crystal, space group, theory, result, lab value
tellurobismuthite (Bi₂Te₃), -, the RPA on formation and cohesion (on r2SCAN's orbitals), RPA atomization energy per atom 2.59 eV/atom; E_f (RPA) -0.248 eV/atom, "cohesive energy = 2.34 eV per atom (heats of formation), formation enthalpy = -78.7 kJ/mol (hexagonal, 298 K)"
AlGaO₃, "R32, #155", r²SCAN, calculated bandgap energy 4.96 eV, "AlGaO3 (alloy, R-3c): band gap = 6.45 eV (film, XPS energy-loss onset)"
InLiK₂F₆, "Fm-3m, #225", HSE06, calculated bandgap energy 7.87 eV, -
Heusler SnFeCo₂, -, r²SCAN, modulus of rigidity (G) 85 GPa; elastic modulus 221 GPa, -
Sn₂Al₂Co₃, "Immm, #71", r²SCAN, ΔHf -0.13 eV/atom, -
Ti₃Ni₃Li₄Sb₂O₁₆, "Cm, #8", r2SCAN+U, bulk modulus B0 147 GPa, -
TiScO₃, "R-3, #148", r2SCAN+U, ΔHf -3.51 eV/atom, -
InCo₂Zr₂, "P4/mbm, #127", r²SCAN, bulk modulus B0 122 GPa, -